First-principles data

Zn4BiSe2Cl [I4/mmm] / WC / DOS near EF (about ±0.2 eV): 0.351 states/eV per atom
C9H4Cl3IO [P-1, no. 2], at 6 GPa / r2SCAN+D3(BJ) / maximum first-shell bond length around chlorine: 1.718 angstrom / (V − V0)/V0: -21.43 %
Fe3Co2Al3 [R3m, no. 160], at 12 GPa / r2SCAN (remark: doubtful) / DOS near EF (about ±0.2 eV): 0.493 states/eV per atom / spin polarisation in the vicinity of the Fermi level: -0.03 % / maximum site-projected spin moment: 2.665 Bohr magnetons
TaZn2 [Fd-3m, no. 227] / HSE06 / ν_VRH: 0.234 / longitudinal sound velocity vl (polycrystalline): 5.038 km s⁻¹ / transverse sound velocity vt of the polycrystalline aggregate: 2.970 km s⁻¹ / θD^el: 398.8 K
PbTl2Se2O8 [R-3m, no. 166] / HSE06 (remark: doubtful: two programs disagree under PBEsol) / harmonic mean of the directional hole effective masses: 2.189 m_e
TiPt2CoGe2 [P-6m2, no. 187] / LDA / net magnetic moment μ: 0.1 μB per atom
HfZrAl4 [F-43m, no. 216] / PET-OMAD-S (machine-learned potential) / longitudinal sound velocity vl (polycrystalline): 6.037 km s⁻¹ / transverse sound velocity vt of the polycrystalline aggregate: 3.701 km s⁻¹ / θD^el: 472.1 K
Y2Co6Al3B [P-6m2], on the lattice of Y2Ir6Al3B / LDA / net magnetic moment μ: 0.0 μB per atom
In2TiF6 [P-3m1], +0.8% uniaxial strain along [1-100] / WC / cell volume per atom: 16 Å3/atom
MoW2C [Cmcm, no. 63] / r2SCAN / crystal density: 15.20 g/cm^3 / average nearest-neighbor distance ⟨dNN⟩: 2.219 angstrom / a: 2.955 angstrom / cell parameter along the b axis: 9.319 angstrom / unit cell dimension c: 7.547 angstrom / average of the 2 shortest interatomic distances from the W site: 2.235 angstrom
Mo4CrMn3 [P4/mmm, no. 123] / r2SCAN (remark: doubtful) / DOS near EF (about ±0.2 eV): 0.907 states/eV per atom / spin polarisation in the vicinity of the Fermi level: 40.24 % / maximum site-projected spin moment: 2.821 Bohr magnetons
CoAg3C6N6 [P-31m, no. 162] / r2SCAN (remark: doubtful: two programs disagree under PBEsol) / a: 6.591 angstrom / unit cell dimension c: 7.453 angstrom [experiment: a = 7.025, c = 7.102 Å (x-ray powder diffraction)]
CO2 phase III, at 6 GPa / rVV10 (remark: doubtful: two programs disagree under rVV10) / harmonic mean of the directional hole effective masses: 2.124 m_e
HfZr2PtAu2Al3 [Amm2], -4.5% biaxial strain in the (001) plane, other dimensions held / r2SCAN / DOS near EF (about ±0.2 eV): 0.316 states/eV per atom / elastic strain energy: 94.46 meV per atom / ⟨σ∥⟩ (tension positive): -20.62 GPa
Hf3Ru4Ge4 [Immm, no. 71], on the lattice of Hf3Ni4Ge4 / r2SCAN / DOS near EF (about ±0.4 eV): 0.518 states/eV per atom
Ba2Au2Te2Se [C2/m] / HSE06 / calculated bandgap: 1.5 eV